According to DFT (PBE), TaNb2N3 [Cm] (+3% biaxial strain in the (001) plane) has a lattice constant a of 7.951 Å, a lattice constant b of 3.046 Å, a lattice constant c of 5.795 Å, a density of 9.916 g/cm³, a mean distance to the nearest neighbour of 2.206 Å and a shortest distance from N to its first shell of neighbours of 2.192 Å.
At the DFT (r2SCAN) level, Nb2CN [C2/m] shows a lattice constant a of 10.44 Å, a lattice constant b of 3.139 Å, a lattice constant c of 5.469 Å, a density of 7.982 g/cm³, a mean distance to the nearest neighbour of 2.203 Å and a β of the conventional cell of 100.3 °.
According to DFT (PBEsol), monoclinic GaAlO3 has a lattice constant a of 12.11 Å, a lattice constant b of 2.997 Å, a lattice constant c of 5.714 Å, a density of 4.769 g/cm³, a mean distance to the nearest neighbour of 1.807 Å and a β of the conventional cell of 103.5 °.
According to DFT (PBEsol), GaBAs2 [R3m] (-1.5% biaxial strain in the (0001) plane) has a lattice constant a of 3.635 Å, a lattice constant c of 18.59 Å, a density of 5.396 g/cm³, a mean distance to the nearest neighbour of 2.166 Å, a shortest distance from Ga to its first shell of neighbours of 2.345 Å and a longest distance from Ga to its first shell of neighbours of 2.446 Å.
At the DFT (PBE) level, Ni2MnFe [P4/mmm] shows a lattice constant a of 2.626 Å, a lattice constant c of 6.867 Å, a density of 8.000 g/cm³ and a mean distance to the nearest neighbour of 2.519 Å.
According to DFT (PBEsol), Zn3GaAlO6 [R3m] (uniaxial strain ε = -3% along [0001]) has a lattice constant a of 3.185 Å, a lattice constant c of 40.32 Å, a density of 5.470 g/cm³, a mean distance to the nearest neighbour of 1.933 Å, a shortest distance from O to its first shell of neighbours of 1.839 Å and a longest distance from O to its first shell of neighbours of 2.033 Å.
According to DFT (PBEsol), GeSi13 [R3m] (biaxially strained by +2.4% in the (0001) plane) has a lattice constant a of 3.945 Å, a lattice constant c of 65.34 Å, a density of 2.477 g/cm³, a mean distance to the nearest neighbour of 2.361 Å, a shortest distance from Ge to its first shell of neighbours of 2.405 Å and a longest distance from Ge to its first shell of neighbours of 2.411 Å.
According to DFT (PBEsol), MoCrGe2S2 [P2/m] (biaxially strained by -1.5% in the (001) plane) has a lattice constant a of 5.953 Å, a lattice constant b of 2.777 Å, a lattice constant c of 6.184 Å, a density of 5.862 g/cm³, a mean distance to the nearest neighbour of 2.353 Å and a shortest distance from S to its first shell of neighbours of 2.225 Å.
According to DFT (r2SCAN), Ti3NbSi2Ge2 [Pmmm] has a lattice constant a of 3.641 Å, a lattice constant b of 4.561 Å, a lattice constant c of 7.506 Å, a density of 5.835 g/cm³, a mean distance to the nearest neighbour of 2.607 Å and a shortest distance from Ti to its first shell of neighbours of 2.584 Å.
According to PBE+D3(BJ), beta-InSe (biaxially strained by -3% in the (0001) plane) has a lattice constant a of 3.912 Å, a lattice constant c of 17.07 Å, a density of 5.688 g/cm³, a mean distance to the nearest neighbour of 2.635 Å, a shortest distance from In to its first shell of neighbours of 2.635 Å and a longest distance from In to its first shell of neighbours of 2.786 Å. In the lab, unstrained InSe (beta polytype, hexagonal, P63/mmc) shows a = 4.005, c = 16.66 Å (single crystal, X-ray diffraction). In the lab, unstrained InSe (hexagonal, P63/mmc) shows a density of 5.55 g/cm³.
At the PBE+D3(BJ) level, ordered Bi2S1.5Te1.5 [R3m] shows a lattice constant a of 4.187 Å, a lattice constant c of 57.64 Å, a density of 7.484 g/cm³ and a mean distance to the nearest neighbour of 2.953 Å.
According to DFT (PBE), MoSn3S8 [R-3m] (biaxially strained by -1% in the (0001) plane) has a lattice constant a of 7.425 Å, a lattice constant c of 17.84 Å, a density of 4.144 g/cm³, a mean distance to the nearest neighbour of 2.508 Å, a shortest distance from Sn to its first shell of neighbours of 2.612 Å and a longest distance from Sn to its first shell of neighbours of 2.617 Å.